Q: What does PBEsol give for NbGaP (P6̄2m)?
A: The electronic DOS in a window of about ±0.2 eV centered on the Fermi energy is 0.505 states/eV per atom.

Q: What does SevenNet-0+D3(BJ) (machine-learned potential) give for lithium tetrabromogallate (Cmmm) (remark: without LO-TO splitting)?
A: The highest Γ-point phonon frequency is 316 cm^-1.

Task: estimate the SevenNet-l3i5 (machine-learned potential) result for MnCoTe (F4̄3m).
Answer: cell volume per atom 17 Å³ per atom

Task: estimate the PBEsol result for InGa₅N₄As₂ (Cm).
Answer: a-axis lattice constant 13.00 angstrom, b-axis lattice constant 3.497 angstrom, length of lattice vector c 8.351 angstrom, volumetric mass density 6.084 g/cc, average nearest-neighbor distance ⟨dNN⟩ 2.054 angstrom and angle β between the conventional lattice vectors a and c 105.8 deg

Q: What does PBEsol give for Sr₂TiHfO₆ (I4/m) (remark: doubtful)?
A: The effective mass of electrons is 0.76 m_0.

Task: estimate the SevenNet-l3i5 (machine-learned potential) result for PtCoSi₄ (R3̄m).
Answer: isotropic shear modulus μ (Hill approximation) 29.76 GPa, VRH-averaged elastic modulus E 83.84 GPa, elastic stiffness constant C11 192.5 GPa, elastic stiffness constant C12 123.3 GPa, elastic stiffness constant C13 134.7 GPa and elastic stiffness constant C33 210.9 GPa

Q: What does RPBE give for PdNiSi₂ (P4mm)?
A: The E_f is -0.4 eV per atom.

Task: estimate the PBE result for Cd₄S₃Se (Amm2).
Answer: a-axis lattice constant 4.242 angstrom, b-axis lattice constant 8.487 angstrom, length of lattice vector c 12.00 angstrom, volumetric mass density 4.805 g/cc, average nearest-neighbor distance ⟨dNN⟩ 2.582 angstrom and shortest Cd nearest-neighbour distance 2.563 angstrom

Task: estimate the PBEsol result for RbAlPBr (Cc).
Answer: effective mass of electrons 0.29 m_0

Task: estimate the r2SCAN result for LiAgF2 (R-3m) (remark: doubtful: it includes the strain energy of another functional's geometry).
Answer: E_f -2.1 eV per atom

Task: estimate the r2SCAN result for CoPtAl2 (P4/mmm).
Answer: total magnetic moment per atom 0.2 μ_B/atom

In experiments on Si0.75Ge0.25 (diamond-type random alloy, Fd-3m), the highest zone-centre phonon is 502 cm⁻¹ (film, 300 K, Raman scattering).
Task: estimate the GFN1-xTB (tight binding) result for GeSi₃ (P4̄m2) (-3% biaxial strain in the (100) plane) (remark: without LO-TO splitting).
Answer: highest Γ-point phonon frequency 476 cm^-1

Measurements on ZnS (P63mc) find a band gap of 3.91 eV (2H, 2 K, gap at Gamma).
Task: estimate the GW (G0W0@PBEsol) result for wurtzite zinc monosulfide (P6₃mc).
Answer: calculated Eg^dir 3.182 eV

Q: What does HSEsol give for YSc₂N₃ (Immm) (+1% uniaxial strain along [100], other dimensions held)?
A: The calculated Eg^dir is 1.466 eV.

Task: estimate the r2SCAN result for a freestanding sheet of AlIn₄GaTe₃Se₃ (-0.75% biaxial strain in its plane).
Answer: average nearest-neighbor distance ⟨dNN⟩ 2.584 angstrom, thickness between the outermost atoms 5.515 angstrom, shortest Ga nearest-neighbour distance 2.511 angstrom and d_max from Ga to its first coordination shell 2.712 angstrom

Q: What does PBEsol give for GaSc₃N₄ (P4̄3m)?
A: The lowest Γ-point phonon frequency excluding acoustic modes (imaginary reported as negative) is 201.6 cm^-1.

Task: estimate the PBE+D3(BJ) result for cubic CsO₄Cl (F4̄3m) (+1% uniaxial strain along [110]).
Answer: calculated Eg^dir 5.386 eV

Q: What does PBEsol give for TiOHCl (Pmm2)?
A: The total magnetic moment per atom is 0.3 μ_B/atom.

Q: What does r2SCAN give for Ge₂ZrTiO₆ (P4/mmm) (remark: doubtful: it includes the strain energy of another functional's geometry)?
A: The E_f is -2.1 eV per atom.

Task: estimate the revPBE result for CsGeBrI₂ (P4/mmm) (on the lattice of CsGeClI2).
Answer: calculated E_gap 0.0 eV

When ThHg2 (P63/mmc) is measured, the volume is 24.96 Å³/atom (diffraction).
Task: estimate the PBEsol result for ThHg₂ (P6₃/mmc).
Answer: cell volume per atom 25 Å³ per atom

Task: estimate the PBEsol result for defect chalcopyrite mercury gallium sulfide (I4̄) (+1% uniaxial strain along [001]).
Answer: average Poisson strain -0.383 %

Task: estimate the PBE result for Co₂NiC (I4̄2m).
Answer: a-axis lattice constant 8.308 angstrom and length of lattice vector c 4.184 angstrom

Q: What does PBE give for LuBiTa₂Se₈ (Cm)?
A: The average of the 5 shortest interatomic distances from the Bi site is 2.902 angstrom.

Q: What does BLYP give for W₂S₃Se (P6̄m2) (P-6m2 order with 20% unlike pairs) (remark: doubtful: it includes the strain energy of another functional's geometry)?
A: The ΔE relative to the P3̄m1 ordered structure (20% unlike pairs) is -0.154 meV/atom.

Q: What does PBE give for Sn₅SbAs₆ (Cm) (on the lattice of Bi5SbAs6)?
A: The electronic DOS in a window of about ±0.4 eV centered on the Fermi energy is 0.441 states/eV per atom.

Task: estimate the PBEsol result for SnSiO4 (Cmmm) (-0.75% biaxial strain in the (010) plane).
Answer: lowest Γ-point phonon frequency excluding acoustic modes (imaginary reported as negative) 120.1 cm^-1 and mean electronic dielectric constant ε∞ 4.016

Task: estimate the PBEsol result for Y2AlInN4 (R3m).
Answer: elastic stiffness constant C13 96.34 GPa, elastic stiffness constant C33 361.4 GPa, elastic stiffness constant C44 93.60 GPa, Hill-averaged Poisson ratio 0.280, longitudinal sound speed in the polycrystalline material 7.001 km s⁻¹ and vt (polycrystal) 3.868 km s⁻¹

In the lab, BaTiO3 (P4mm) shows a transverse speed of sound of 3.16 km/s (ceramic, poled, 90° cut to poling axis).
Task: estimate the PBEsol result for cubic perovskite barium metatitanate.
Answer: vt (polycrystal) 4.349 km s⁻¹ and elastic Debye temperature θD 616.6 K

Task: estimate the optB88-vdW result for Hg6ZnSeTe6 (R3m).
Answer: E_f -0.2 eV per atom

Q: What does PET-OMAD-S (machine-learned potential) give for Al₃PAs₂ (Imm2)?
A: The cell volume per atom is 22 Å³ per atom.

Q: What does PET-MAD-S 1.6 (machine-learned potential) give for a sheet of PtPdS4 (-3% biaxial strain in its plane)?
A: The energy difference ΔE with respect to the unstrained lattice is 17.43 meV/atom and the average in-plane stress (tensile positive) is -2.764 N/m.